DFT results

| Crystal | Symmetry | System | experiment | Method | Remark | Highest zone-center phonon frequency [cm-1] |
|---|---|---|---|---|---|---|
| MoNiW | No. 156 | - | - | PET-OMat-S (machine-learned potential) | without LO-TO splitting | 221 |
| hcp Y | P63/mmc | +2.4% biaxial strain in the (0001) plane | - | PET-OMat-S (machine-learned potential) | without LO-TO splitting | 155 |
| B4N3P | No. 187 | - | - | GFN1-xTB (tight binding) | doubtful: it relaxed to a cell whose proportions differ from the given one's by over 8%; without LO-TO splitting | 1801 |
| AsSbSTe2 | R3m | - | - | LDA | without LO-TO splitting | 218 |
| Cl2Pb | - | 2D slab | - | PBEsol | without LO-TO splitting | 186 |
| C15 Laves phase BaPd2 | No. 227 | - | - | PBEsol | without LO-TO splitting | 201 |
| CaMgS2 | No. 123 | - | - | PET-MAD-S 1.6 (machine-learned potential) | without LO-TO splitting | 324 |
| NbO6Rb2Ta | No. 225 | on the lattice of K2TaNbO6 | - | MACE-MPA-0 (machine-learned potential) | without LO-TO splitting | 869 |
| Re2Si | No. 194 | - | - | PBEsol | without LO-TO splitting | 324 |
| cubic SrTiO3 | Pm-3m | - | highest zone-centre phonon 544 cm⁻¹ (cubic perovskite, single crystal, 300 K, infrared ellipsometry) | PBEsol | without LO-TO splitting | 535 |
| half-Heusler HfCoBi | F-43m | - | - | MACE-MPA-0 (machine-learned potential) | without LO-TO splitting | 219 |
| GaN4PSr2 | No. 99 | - | - | PET-OMat-S (machine-learned potential) | without LO-TO splitting | 974 |
| MgS3SeZn3 | No. 156 | - | - | PBEsol | without LO-TO splitting | 364 |
| N2SiZn | No. 156 | at 9 GPa | - | PBE+D2 | without LO-TO splitting | 1044 |
| C4Mo3Si | No. 215 | - | - | SevenNet-l3i5 (machine-learned potential) | without LO-TO splitting | 804 |
| Ge2IrNi3Si2 | No. 6 | - | - | PET-OMat-S (machine-learned potential) | without LO-TO splitting | 361 |
| YVZr2 | P3m1 | - | - | MACE-MPA-0 (machine-learned potential) | without LO-TO splitting | 167 |
| Pb2SSe | No. 123 | +3% uniaxial strain along [001], other dimensions held | - | MACE-MPA-0 (machine-learned potential) | without LO-TO splitting | 78 |
| Br4CZn4 | No. 139 | - | - | PET-OMat-S (machine-learned potential) | without LO-TO splitting | 504 |
| Hf2O9Pb3Zr | No. 123 | - | - | SevenNet-l3i5 (machine-learned potential) | without LO-TO splitting | 717 |
| InN4Sc3 | No. 65 | -1.2% biaxial strain in the (001) plane | - | PBEsol | without LO-TO splitting | 634 |
| Al2NiRh | No. 123 | +1.2% uniaxial strain along [001] | - | MACE-MPA-0 (machine-learned potential) | without LO-TO splitting | 358 |
| half-Heusler CoSbTi | No. 216 | -1% biaxial strain in the (111) plane | unstrained CoSbTi (half-Heusler, F-43m): highest zone-centre phonon 264 cm⁻¹ (300 K, Raman spectroscopy) | PBEsol | without LO-TO splitting | 272 |
| WSn2 | P6422 | - | - | MACE-MPA-0 (machine-learned potential) | without LO-TO splitting | 154 |
| NbS8W3 | No. 187 | - | - | GFN1-xTB (tight binding) | without LO-TO splitting | 446 |
| Te2W | - | 2D slab, +0.8% uniaxial strain in its plane, at right angles to a shortest lattice vector | - | PBE | without LO-TO splitting | 236 |
| Cr3FeO6 | R3 | - | - | rigid-ion Morse (force field) | without LO-TO splitting | 850 |
| BiKMg | No. 129 | - | - | PBEsol | without LO-TO splitting | 249 |
| Ca2O6SnZr | No. 225 | - | - | PBEsol | without LO-TO splitting | 868 |
| CuAu-ordered AgInSe2 | P-4m2 | +3% biaxial strain in the (110) plane | unstrained AgInSe2 (I-42d): highest zone-centre phonon 219 cm⁻¹ (single crystal, polarised far-infrared reflectivity at room temperature) | MACE-MPA-0+D3(BJ) (machine-learned potential) | without LO-TO splitting | 199 |
| Cd3Hg3Zn2Se8 | Cmm2 | - | - | PET-OMat-S (machine-learned potential) | without LO-TO splitting | 196 |
| SeTeZn2 | No. 156 | +3% uniaxial strain along [0001], other dimensions held | - | SevenNet-l3i5 (machine-learned potential) | without LO-TO splitting | 177 |